First-principles data

| Crystal | Space group | Method | Cell volume per atom [Å³/atom] | experiment |
|---|---|---|---|---|
| Y2ScAu | Imm2 | r2SCAN | 26.0 | - |
| Pr2Zn17 | R-3m | r2SCAN | 16.0 | volume 16.58 Å³/atom (diffraction) |
| BaPd₂Si₂ | No. 12 | r2SCAN | 22.6 | - |
| InSbS4 | Imma | r2SCAN | 24.0 | - |
| Rb2U3NpO12 | R-3m | r2SCAN | 19.1 | - |
| DyCu(TeO₃)₂Cl | No. 14 | r2SCAN+U | 16.5 | volume 16.48 Å³/atom (293 K, diffraction) |
| Cm₄O₃Br₄ | No. 25 | r2SCAN+rVV10 | 22.2 | - |
| HfTaSn | I4/mmm | r2SCAN | 20.8 | - |
| SrCeCuSe₄ | No. 11 | r2SCAN+rVV10 | 24.4 | - |
| Cr₂PdAu₆ | No. 12 | r2SCAN | 16.7 | - |
| epsilon-Mn₄N | - | r2SCAN | 12.5 | volume 11.57 Å³/atom (diffraction) |
| Ba₂BiV₃O₁₁ | No. 14 | r2SCAN | 15.5 | volume 15.39 Å³/atom (diffraction) |
| C₄H₁₄F₄N₂Si | No. 14 | r2SCAN+rVV10 | 7.8 | volume 8.40 Å³/atom (150 K, diffraction) |
| La2NiSi | P21/m | r2SCAN | 25.1 | - |
| orthorhombic FeGaO₃ | - | r2SCAN+U | 10.5 | - |
| La10MgTi7O30 | P3 | r2SCAN | 12.4 | - |